DFT results

formula, space group, system, observed, functional, remark, result
GeBi2Te4, "R3m, rhombohedral", "atomically thin sheet, 1 layer", -, LDA, -, formation energy -0.1 eV per atom
γ-TaNO, -, "(001) surface plane, 6.4 Å film", -, PBE, -, ionization energy 6.1 eV
hexagonal Na3P, P63/mmc, "(0001) surface, 13.2 Å film", -, HSE06@PBE, "doubtful: the k-mesh, or the interpolation on it, may be too coarse", ionization energy 3.1 eV
hafnium titanium silicide (HfTiSi4), "P2/c, monoclinic", "(001) surface plane, 4.2 Å film", -, PBE, -, calculated band gap 0.0 eV
lithium sodium silver oxide (LiNaAg2O2), "C2/c, monoclinic", "neutral Li-site vacancy (V(Li)), 24-atom cell", -, r2SCAN, -, calculated widest gap near the Fermi level 1.489 eV; calculated gap between filled and empty levels 0.000 eV
beta-FeB, -, "(001) surface plane, 4.0 Å film", -, LDA, -, magnetic moment 1.0 μB per atom
zirconium titanium nitride (ZrTiN2), "P4/mmm, tetragonal", "neutral Zr-site vacancy (V(Zr)), 32-atom cell, from the pure elements", -, MACE-MPA-0 (machine-learned potential), -, formation energy 3.4 eV
potassium molybdenum silver carbide (KMo2AgC2), "P-6m2, hexagonal", "neutral C-site vacancy (V(C)), 24-atom cell", -, r2SCAN+rVV10, -, density of states within about 0.4 eV of the Fermi level 0.607 states/eV per atom
MoAsF, "R3m, rhombohedral", -, -, r2SCAN, -, electron effective mass 0.84 electron masses
bcc Fe, Im-3m, "(110) surface, 4.0 Å film", -, PBE, -, density of states within about 0.2 eV of the Fermi level 1.207 states/eV per atom; spin polarisation near the Fermi level -54.95 %; largest spin moment on one atom 2.579 μB
magnesium zinc oxide (MgZn4O5), "I-4m2, tetragonal", "Al-for-Zn substitution (Al(Zn)) (site 2 of 2), 12.5% Al", "Mg0.2Zn0.8O (wurtzite, P63mc): band gap = 3.58 eV (film, 300 K, UV-Vis transmittance and reflectance)", revPBE+D3(BJ), -, calculated widest gap near the Fermi level 1.064 eV; calculated gap between filled and empty levels 0.000 eV
NiSi2, Fm-3m, "(111) surface, 15.6 Å film", NiSi2 (Fm-3m): work function = 5.03 eV, LDA, -, work function 4.8 eV